Computed values

Task: estimate the GGA-PBE result for Hf3Si4Ge7 in Cm.
Answer: V/N 20 Å^3/atom

Q: What does PET-OMAD-S (machine-learned potential) give for Pt2PdSi in Pmc21 (remark: doubtful: the cell's symmetry or starting geometry may have kept it from a lower structure)?
A: The E_form is -0.4 eV/atom.

Task: estimate the PBE+U result for CsNaMnO2 in Cccm.
Answer: unit-cell edge length a 9.920 Å, unit-cell edge length b 10.51 Å and cell length c 6.999 Å

Task: estimate the GGA-PBEsol result for SnGeSTe in R3m (-3.6% biaxial strain parallel to (0001)).
Answer: unit-cell edge length a 3.964 Å, cell length c 21.42 Å, density ρ 6.000 g/cm^3, average nearest-neighbor distance ⟨d_NN⟩ 2.746 Å, distance from tin to the closest atom in its first coordination shell 2.706 Å and maximum first-shell bond length around tin 2.706 Å

Q: What does GGA-PBEsol give for Ge5SiN8 in R-3m (-1.6% biaxial strain parallel to (0001))?
A: The perpendicular strain ε_⊥ along the (0001) normal is 0.498 %.

Q: What does GGA-PBE give for Ge2N2O in Cmc2_1?
A: The compression modulus is 80 GPa.

Task: estimate the LDA result for FeNiB2 in Amm2 (+0.5% biaxial strain in the (001) plane).
Answer: density of states within about 0.2 eV of the Fermi energy 0.443 states/eV per atom, mean Fermi velocity ⟨v_F⟩ 3.121 10⁵ m/s, spin polarisation near the Fermi level 6.47 % and largest single-site spin moment (m_max) 1.086 Bohr magnetons

Q: What does GGA-PBE give for NaLiNb2O6 in R3?
A: The E_form is -2.5 eV/atom.

Task: estimate the HSE06@PBE result for a two-dimensional crystal of PbO (in-plane strain: +2%, biaxial).
Answer: calculated smallest valence-to-conduction band gap at the same k-point 3.357 eV

Task: estimate the GGA-PBE result for La2PbSnS6 in I4/m.
Answer: V/N 26 Å^3/atom

Q: What does r²SCAN give for WMoN2 in P3m1?
A: The E_form is -0.2 eV/atom.

Q: What does GGA-PBEsol give for AuZn4Al5 in Cm?
A: The mean first-shell distance ⟨R⟩ for the Zn site is 2.805 Å.

Q: What does r²SCAN give for WMo in Cmmm (+2% equibiaxial strain in (001), other strain components zero)?
A: The calculated electronic band gap is 0.0 eV.

Task: estimate the GGA-PBEsol result for Li2CuMn3O8 in R3m.
Answer: density ρ 4.607 g/cm^3, average nearest-neighbor distance ⟨d_NN⟩ 1.895 Å, unit-cell edge length a 5.689 Å, cell length c 14.28 Å and avg. NN distance at the Cu site (4 neighbors) 1.938 Å

Q: What does GW (G0W0 from LDA) give for wurtzite ZnO (uniaxially strained by +1% along [0001], zero transverse strain)?
A: The calculated smallest valence-to-conduction band gap at the same k-point is 2.144 eV.
Experiment gives unstrained ZnO (P63mc) a band gap of 3.37 eV (300 K).

Q: What does GGA-PBEsol give for ScGaO3 in P6_3/mmc (ε_[0001] = -2%, uniaxial)?
A: The calculated smallest valence-to-conduction band gap at the same k-point is 3.128 eV.

Q: What does GGA-PBE give for VMnFe4 in P-6m2 (remark: doubtful: it includes the strain energy of another functional's geometry)?
A: The E_form is 0.0 eV/atom.

Q: What does GGA-PBEsol give for In3As2Sb in P3m1 (remark: doubtful: the k-mesh, or the interpolation on it, may be too coarse)?
A: The G_Hill is 20.94 GPa, the Young's modulus E in the Hill approximation is 55.15 GPa, the c11 is 79.78 GPa, the c12 is 40.71 GPa, the Poisson's ratio (Hill) is 0.317 and the Vickers hardness (empirical model) is 3.162 GPa.

Task: estimate the r²SCAN result for NaLiMn2O3 in P2_12_12_1.
Answer: magnetization M 0.0 μB/atom

Q: What does HSE06@PBE give for SrAl2HfO6 in P4/mmm (P = 15 GPa)?
A: The calculated smallest valence-to-conduction band gap at the same k-point is 4.740 eV.

Q: What does rev-vdW-DF2 give for CdSnS2 in R3m?
A: The V/N is 28 Å^3/atom.

Q: What does LDA give for hcp In in P6_3/mmc (remark: without LO-TO splitting)?
A: The maximum zone-center phonon frequency (no LO-TO splitting) is 110 1/cm.

Q: What does r²SCAN give for sillimanite (Al2SiO5)?
A: The CBM effective mass is 0.43 m_e.

Task: estimate the PET-OMAD-S (machine-learned potential) result for HfTa2C3 in P2_1/m.
Answer: V/N 11 Å^3/atom

Q: What does GGA-PBEsol give for Nb3AsP2 in Cc?
A: The calculated electronic band gap is 0.0 eV.

Q: What does GGA-PBE give for Cu2Te in C2/c?
A: The density ρ is 5.645 g/cm^3, the average nearest-neighbor distance ⟨d_NN⟩ is 2.511 Å, the unit-cell edge length a is 4.549 Å, the unit-cell edge length b is 7.803 Å, the cell length c is 8.443 Å and the lattice parameter β (conventional cell) is 90.44 °.
In the lab, Cu2Te (hexagonal, P6/mmm) shows a density of 7.41 g/cm³ (calculated (X-ray) density).

Task: estimate the rev-vdW-DF2 result for PbSiCSn in P3m1.
Answer: V/N 20 Å^3/atom

Task: estimate the GGA-PBEsol result for Pd2NiPtGe4 in Pm (+3% biaxial strain parallel to (100)).
Answer: density of states within about 0.2 eV of the Fermi energy 0.354 states/eV per atom, elastic strain energy 15.15 meV atom⁻¹ and average in-plane normal stress (+ tensile, − compressive) 4.602 GPa

Task: estimate the GGA-PBEsol result for Mo4Al2CO in P-3m1.
Answer: N(E_F) 0.761 states/eV per atom

Task: estimate the GGA-PBE result for NiTi martensite (-4.5% biaxial strain parallel to (010)).
Answer: V/N 13 Å^3/atom
Experimentally, unstrained NiTi (P21/m) has a volume of 13.73 Å³/atom (diffraction).

Task: estimate the LDA result for CsKS in F-43m (remark: without LO-TO splitting).
Answer: maximum zone-center phonon frequency (no LO-TO splitting) 160 1/cm

Q: What does r²SCAN give for ZrSeTe in P3m1 (P = 2 GPa)?
A: The N(E_F) is 0.221 states/eV per atom and the mean Fermi velocity ⟨v_F⟩ is 4.349 10⁵ m/s.